OsGa3 (space group P4_2/mnm) was studied in DFT (PBEsol), where its lattice parameter a equals 6.486 Å, its cell length c equals 6.750 Å, its mass density equals 9.342 g/cc, its mean distance to the closest neighbouring atom equals 2.454 Å and its shortest nearest-neighbor distance equals 2.441 Å.

Within DFT (PBE), Na3SbS4 (space group I-43m) is found to have a lattice parameter a of 7.254 Å, a mass density of 2.775 g/cc, a mean distance to the closest neighbouring atom of 2.595 Å and a nearest-neighbor distance averaged over S atoms of 2.367 Å. When it is measured, a = 7.191 Å (powder XRD).

CdSnTe3 (space group R3m) was studied in DFT (PBE), where its lattice parameter a equals 4.381 Å, its cell length c equals 27.63 Å, its mass density equals 6.660 g/cc, its mean distance to the closest neighbouring atom equals 2.997 Å and its shortest nearest-neighbor distance equals 2.907 Å.

Within DFT (PBE), Nb5CN4 (space group I4/m) is found to have a lattice parameter a of 7.033 Å and a cell length c of 4.411 Å.

GeSi3 (space group Cm) was studied in DFT (PBEsol), where its lattice parameter a equals 6.718 Å, its b-axis lattice constant equals 3.879 Å, its cell length c equals 6.717 Å, its mass density equals 3.157 g/cc, its mean distance to the closest neighbouring atom equals 2.362 Å and its average distance d_avg from Ge to the 4 nearest atoms equals 2.389 Å.

Within DFT (PBE), Ti3Nb3Al2C4 (space group P-3m1) is found to have a lattice parameter a of 3.104 Å and a cell length c of 18.92 Å.

Within PBE+D3(BJ), WMoTe4 (space group Pm) is found to have a lattice parameter a of 6.290 Å, a b-axis lattice constant of 3.474 Å and a cell length c of 13.36 Å.

In2GaN3 (space group Cm) was studied in DFT (PBEsol), where its lattice parameter a equals 12.61 Å, its b-axis lattice constant equals 3.404 Å, its cell length c equals 8.108 Å and its β angle of the conventional unit cell equals 104.8 degrees.